Calculated properties

HfZrW4 (F-43m) / DFT-r2SCAN / bulk modulus B0: 228 GPa
TiW2NbO8 (titanium tungsten niobium oxide) (Cmm2) / DFT-PBEsol / bulk modulus B0: 271 GPa
Ti3CoZn2 (P4/mmm) / DFT-PBEsol / bulk modulus B0: 144 GPa
LiLuS2 (lithium lutetium sulfide) (R-3m) / DFT-r2SCAN / bulk modulus B0: 54 GPa
CoB (Pnma) / DFT-PBEsol / bulk modulus B0: 330 GPa
ordered InP0.6As0.4 (R-3m) / SevenNet-0 (machine-learned potential) / bulk modulus B0: 74 GPa
NaZn2GaO4 (sodium zinc gallium oxide) (I-42m) / MACE-MPA-0+D3(BJ) (machine-learned potential) / bulk modulus B0: 106 GPa
HfTiZr6Pd4 (I4mm) / PET-OMAD-S (machine-learned potential) / bulk modulus B0: 125 GPa
Zr4CuC2N (R-3m) / DFT-PBEsol / bulk modulus B0: 186 GPa
intermetallic PdSn2 (Fm-3m) / DFT-r2SCAN / bulk modulus B0: 87 GPa
ordered BeGe0.5Si0.5As1.5P0.5 (P1) / DFT-PBEsol / bulk modulus B0: 83 GPa
intermetallic La6CoSn2 (P-62m) / DFT-PBEsol / bulk modulus B0: 50 GPa
intermetallic Ti2CoCu (P4mm) / DFT-PBEsol / bulk modulus B0: 152 GPa
intermetallic Cu12AlAg3 (Immm) / PET-OMAD-S (machine-learned potential) / bulk modulus B0: 141 GPa
NiIr2Si2 (nickel iridium silicide) (C2/m) / DFT-r2SCAN / bulk modulus B0: 231 GPa
ordered Ba0.5Sr0.5Fe2Se4 (P4/m) / SevenNet-0 (machine-learned potential) (remark: not the ground state) / bulk modulus B0: 17 GPa
Ba3ScTi2O9 (barium scandium titanium oxide) (P-3m1) / SevenNet-0 (machine-learned potential) / bulk modulus B0: 138 GPa
Pd3PtSi4 (palladium platinum silicide) (Pm) / DFT-PBEsol / bulk modulus B0: 177 GPa
ordered Hg0.2Zn0.8S0.2Te0.8 (R3m) / Stillinger-Weber (force field) / bulk modulus B0: 60 GPa
ordered ZnS0.75Te0.125Se0.125 (Pm) / Stillinger-Weber (force field) / bulk modulus B0: 90 GPa
ZrNbCN (P3m1) / DFT-HSE06 / bulk modulus B0: 279 GPa
Zr6NO2 (Pnnm) / MACE-MPA-0 (machine-learned potential) / bulk modulus B0: 173 GPa
MgS (magnesium sulfide) (F-43m) / PET-OMat-S (machine-learned potential) / bulk modulus B0: 55 GPa; vs measured: MgS (Fm-3m): bulk modulus 78.9 GPa (powder, high-pressure equation of state)
ordered Ba1.5Ca0.5CoNaN (Fmmm) / DFT-PBEsol / bulk modulus B0: 48 GPa